First-principles data

Crystal	Space group	Case	experiment	Functional	Remark	Result
GePt6Si2	No. 189	+2% biaxial strain in the (0001) plane, other dimensions held	-	GGA-PBE	-	average nearest-neighbor distance 2.458 Å; shortest Si–neighbor distance in the first coordination shell 2.393 Å; longest center-to-vertex distance in the Si coordination polyhedron 2.393 Å
NaTl-type LiZn	Fd-3m	-	-	PBEsol+D3(BJ)	without LO-TO splitting	highest Γ-point phonon frequency 449 cm-1
S3Se5W4	No. 8	-3% uniaxial strain along [010]	-	PBE+D3(BJ)	-	longest center-to-vertex distance in the Se coordination polyhedron 2.549 Å; strain averaged over the two transverse directions 0.482 %
GeNi3PtSi3	No. 6	+1% biaxial strain in the (001) plane	-	GGA-PBE	-	cell volume per atom 13.6 Å3/atom
PdTe2	No. 205	-	PdTe2 (P-3m1): volume 23.90 Å³/atom (113 K, diffraction)	rVV10	-	cell volume per atom 25.9 Å3/atom
AsO10PSb2	No. 5	+0.75% uniaxial strain along [001]	-	GGA-PBE	-	a 6.887 Å; unit cell dimension b 8.453 Å; lattice parameter c 7.242 Å; mass density 4.453 g/cm³; average nearest-neighbor distance 1.726 Å; shortest As–neighbor distance in the first coordination shell 1.708 Å
N3Ti2Zr	No. 71	-1% biaxial strain in the (001) plane	-	GGA-PBE	-	cell volume per atom 10.4 Å3/atom
AlGa3P4	No. 160	+1.2% biaxial strain in the (0001) plane	-	GGA-PBE	-	(0001) out-of-plane strain -0.511 %